Calculated properties

Crystal	Space group	Case	Theory	Remark	Result	experiment
hexagonal NaZnAs	P6̄m2	-	SCAN	-	calculated lowest direct bandgap 0.545 eV	-
Cu3PS4	P-43m	-	HSE06	-	calculated lowest direct bandgap 1.503 eV; G_Hill 31.72 GPa; VRH Young's modulus 83.61 GPa; second-order elastic constant C11 104.9 GPa; second-order elastic constant C12 62.37 GPa; second-order elastic constant C44 41.45 GPa	-
monoclinic Y₃Sc₂InN₆	C2/m	+2.4% strain applied along the [010] axis	HSE06	-	calculated lowest direct bandgap 1.700 eV	-
monoclinic SrCa₄O₅	C2/m	-1.6% (001) biaxial strain	HSE06	-	calculated lowest direct bandgap 5.417 eV	-
orthorhombic BeZn₃Se₂Te₂	Pmm2	-	HSE12s	-	calculated lowest direct bandgap 2.442 eV	-
rhombohedral AuGeP	R3m	-	HSE06	-	calculated lowest direct bandgap 1.944 eV	-
monoclinic Cu₂CdSiSSe₃	Cm	[100] axis strained by +1.6%, remaining dimensions unchanged	r2SCAN+rVV10	-	calculated lowest direct bandgap 0.829 eV	-
AgAlSe2	R-3m	-	mBJ	-	calculated lowest direct bandgap 2.273 eV	AgAlSe2 (chalcopyrite, I-42d): band gap 2.55 eV
tetragonal Ga₅AsSb₄	I4̄m2	-	HISS+SOC	-	calculated lowest direct bandgap 0.740 eV	GaAs0.2Sb0.8 (alloy, F-43m): band gap 0.68 eV (polycrystal, 300 K, optical)
hexagonal ScAuO₂	P6₃/mmc	-	LDA (VWN)	-	calculated lowest direct bandgap 1.923 eV	-
rhombohedral MgCdS₂	R3m	-	B1WC	-	calculated lowest direct bandgap 2.854 eV	-
trigonal GaB₂NAs₂	P3m1	-	HSE06	-	calculated lowest direct bandgap 0.860 eV	-
rhombohedral B₇P₂As₃Sb₂	R3m	+1.2% (112̄0) biaxial strain	TASK	-	calculated lowest direct bandgap 1.463 eV	-
Cs3PS3	R3m	+1.5% uniaxial strain along [1-100], other dimensions held	HSE06	-	calculated lowest direct bandgap 3.457 eV; energy difference ΔE with respect to the unstrained lattice 0.263 meV atom⁻¹; uniaxial stress σ (positive in tension) 0.240 GPa	-
tetragonal BaBiO₂Cl	I4mm	-	evGW0@r2SCAN	-	calculated lowest direct bandgap 3.546 eV	BaBiO2Cl (Cmcm): band gap 3.71 eV (powder, UV-vis diffuse reflectance)
tetragonal Ga₂GeSe	I4̄2d	8 GPa	GLLB-SC	-	calculated lowest direct bandgap 1.652 eV	-
Sr4Br3Cl5	Pm	+5.4% shear strain between [100] and [010]	HSE06	-	calculated lowest direct bandgap 6.172 eV	-
rhombohedral KBe₂BO₃F₂	R32	-2.25% (101̄0) biaxial strain	PBEsol	-	calculated lowest direct bandgap 6.244 eV	unstrained KBe2BO3F2 (R32): optical gap 9.7 eV (7 K, lowest)
wurtzite MgSe	P6₃mc	+1% (0001) biaxial strain	RS-DDH	-	calculated lowest direct bandgap 4.120 eV	unstrained MgSe (zinc blende, F-43m): band gap 4.05 eV (300 K)
Ti2ZrS5Se	P3m1	-	HSE12s+SOC	-	calculated lowest direct bandgap 0.547 eV	-
hexagonal diamond Si	-	-0.5% strain applied along the [0001] axis	HSE06	-	calculated lowest direct bandgap 1.669 eV	unstrained Si (Fd-3m): smallest direct gap 3.3 eV (298 K)
orthorhombic ZnSiAs₂	Pna2₁	-	HISS	-	calculated lowest direct bandgap 2.192 eV	ZnSiAs2 (chalcopyrite, I-42d): smallest direct gap 2.13 eV (300 K, A transition, pseudodirect material)
In2Sb2S3Se3	R3m	+2% biaxial strain in the (0001) plane, other dimensions held	HSE06+D3(BJ)	-	calculated lowest direct bandgap 1.420 eV; energy difference ΔE with respect to the unstrained lattice 8.327 meV atom⁻¹; mean in-plane stress σ∥ (positive = tensile) 2.708 GPa	-
trigonal InAl₅As₃Sb₃	P3m1	-	rev-vdW-DF2	-	calculated lowest direct bandgap 0.253 eV	-
rhombohedral InGaAl₃As₅	R3m	-	PBEsol	-	calculated lowest direct bandgap 0.470 eV	-
trigonal MgCdZnO₃	P3m1	+0.75% strain applied along the [11̄00] axis	HSE06	-	calculated lowest direct bandgap 1.994 eV	-
rhombohedral NaRhTe₂	R3̄m	-	r2SCAN	-	calculated lowest direct bandgap 0.911 eV	-
K2GaScO4	P2/m	-	DD-PBE0	-	calculated lowest direct bandgap 5.962 eV	-
B3P2Sb	P-4m2	-	LDA	doubtful: the gap is so narrow that the bands may be crossed or inverted	calculated lowest direct bandgap 0.126 eV	-
Sc2InAlN4	C2/m	-2.4% uniaxial strain along [100], other dimensions held	rVV10	-	calculated lowest direct bandgap 1.932 eV	-
In2Al2PSbAs2	Pm	-	AM05	-	calculated lowest direct bandgap 0.591 eV	-
CuCdAlSe3	Cm	on the lattice of CuCdAlS3	LDA	-	calculated lowest direct bandgap 0.871 eV	-